DFT-PBEsol gives Mg2Sn2Se3Te (space group Cm) (remark: without LO-TO splitting) a maximum zone-center phonon frequency (no LO-TO splitting) of 235 cm⁻¹.

DFT-PBEsol gives BaMg$_3$Se$_4$ (space group P6$_3$/mmc) (remark: without LO-TO splitting) a maximum zone-center phonon frequency (no LO-TO splitting) of 302 cm⁻¹.

DFT-HSE06 predicts that GaYZn (space group P6$_3$mc) (at 4 GPa) (remark: without LO-TO splitting) has a maximum zone-center phonon frequency (no LO-TO splitting) of 228 cm⁻¹.

SevenNet-0 (machine-learned potential) gives Y5Ag (space group P4/mmm) (remark: without LO-TO splitting) a maximum zone-center phonon frequency (no LO-TO splitting) of 129 cm⁻¹.

SevenNet-l3i5 (machine-learned potential) predicts that In$_2$Ni (space group Fm-3m) (+2% biaxial strain in the (001) plane) (remark: without LO-TO splitting) has a maximum zone-center phonon frequency (no LO-TO splitting) of 128 cm⁻¹.

MACE-MPA-0 (machine-learned potential) predicts that Mg$_2$Pb$_4$S$_3$Se$_3$ (space group Cm) (remark: without LO-TO splitting) has a maximum zone-center phonon frequency (no LO-TO splitting) of 277 cm⁻¹.

Experiment gives unstrained CaSi2 (layered Zintl phase, R-3m) a highest zone-centre phonon of 415 cm⁻¹ (powder, Raman spectroscopy). SevenNet-0 (machine-learned potential) predicts that CaSi$_2$ (calcium disilicide) (space group P6/mmm) (on the lattice of BaSi2) (remark: without LO-TO splitting) has a maximum zone-center phonon frequency (no LO-TO splitting) of 308 cm⁻¹.

MACE-MPA-0 (machine-learned potential) predicts that Al$_5$As$_3$P$_2$ (space group I-4m2) (remark: without LO-TO splitting) has a maximum zone-center phonon frequency (no LO-TO splitting) of 416 cm⁻¹.

DFT-PBEsol predicts that ZnSiN$_2$ (zinc silicon nitride) (space group I-42d) (remark: without LO-TO splitting) has a maximum zone-center phonon frequency (no LO-TO splitting) of 884 cm⁻¹.

r²SCAN+rVV10 gives Tl2Pb2S3 (space group C2/m) (+2% biaxial strain in the (001) plane) (remark: without LO-TO splitting) a maximum zone-center phonon frequency (no LO-TO splitting) of 247 cm⁻¹.

DFT-r2SCAN gives Ga$_2$GeIn (space group P4/mmm) (remark: without LO-TO splitting) a maximum zone-center phonon frequency (no LO-TO splitting) of 138 cm⁻¹.

PET-OMAD-S (machine-learned potential) gives Ge$_4$Pt$_3$Si (space group R3m) (remark: without LO-TO splitting) a maximum zone-center phonon frequency (no LO-TO splitting) of 334 cm⁻¹.

PET-OMAD-S (machine-learned potential) predicts that NbW3 (space group Fm-3m) (remark: without LO-TO splitting) has a maximum zone-center phonon frequency (no LO-TO splitting) of 232 cm⁻¹.

GFN1-xTB (tight binding) predicts that As$_4$Ga$_3$In$_2$Sb (space group Cm) (remark: without LO-TO splitting) has a maximum zone-center phonon frequency (no LO-TO splitting) of 258 cm⁻¹.

DFT-PBEsol predicts that Al$_3$Co$_2$Mo (space group P4/mmm) (remark: without LO-TO splitting) has a maximum zone-center phonon frequency (no LO-TO splitting) of 402 cm⁻¹.

rVV10 gives C$_2$Cl$_4$S$_2$ (space group P2$_1$/c) (at 6 GPa) (remark: without LO-TO splitting) a maximum zone-center phonon frequency (no LO-TO splitting) of 808 cm⁻¹.

DFT-r2SCAN gives MgGeN$_2$ (magnesium germanium nitride) (space group R3m) (+1% uniaxial strain along [0001]) (remark: without LO-TO splitting) a maximum zone-center phonon frequency (no LO-TO splitting) of 831 cm⁻¹.

DFT-r2SCAN predicts that Cd$_2$Mg$_2$STe$_3$ (space group Cm) (at 1 GPa) (remark: without LO-TO splitting) has a maximum zone-center phonon frequency (no LO-TO splitting) of 299 cm⁻¹.

SevenNet-0 (machine-learned potential) gives Au$_2$PdZn$_2$ (space group R-3m) (at 4.5 GPa) (remark: without LO-TO splitting) a maximum zone-center phonon frequency (no LO-TO splitting) of 157 cm⁻¹.

DFT-r2SCAN predicts that NaSSeY (space group Cmm2) (on the lattice of YAgSSe) (remark: without LO-TO splitting) has a maximum zone-center phonon frequency (no LO-TO splitting) of 405 cm⁻¹.

DFT-r2SCAN gives AlAs$_4$GaInV (space group Pm) (+2.4% uniaxial strain along [100]) (remark: without LO-TO splitting) a maximum zone-center phonon frequency (no LO-TO splitting) of 345 cm⁻¹.

MACE-MPA-0 (machine-learned potential) predicts that AsLa$_2$O$_2$SbZn$_2$ (space group P4mm) (+2.4% biaxial strain in the (001) plane, other dimensions held) (remark: without LO-TO splitting) has a maximum zone-center phonon frequency (no LO-TO splitting) of 393 cm⁻¹.

DFT-r2SCAN gives BaMgC2O6 (space group R-3) (on the lattice of SrMgC2O6) (remark: without LO-TO splitting) a maximum zone-center phonon frequency (no LO-TO splitting) of 1502 cm⁻¹.

DFT-PBEsol gives HgMgTe$_4$Zn$_2$ (space group P3m1) (-1% biaxial strain in the (0001) plane) (remark: without LO-TO splitting) a maximum zone-center phonon frequency (no LO-TO splitting) of 277 cm⁻¹.